DFT results

Task: estimate the SCAN result for ordered K0.5Rb0.5MgAgTe2 (space group C222, No. 21).
Answer: V/N 31.1 Å³/atom

Q: What does SevenNet-l3i5 (machine-learned potential) give for NbCoNiAl (space group F-43m, No. 216) (uniaxial strain ε = -1% along [111])?
A: The V/N is 13.3 Å³/atom.

Task: estimate the GFN1-xTB (tight binding) result for wurtzite GaAs (space group P63mc).
Answer: V/N 24.1 Å³/atom
As measured, GaAs (F-43m) has a volume of 22.59 Å³/atom (diffraction).

Task: estimate the OFR2 result for AlBNP (space group Pmm2, No. 25) (uniaxial strain ε = +1.2% along [001]).
Answer: V/N 11.3 Å³/atom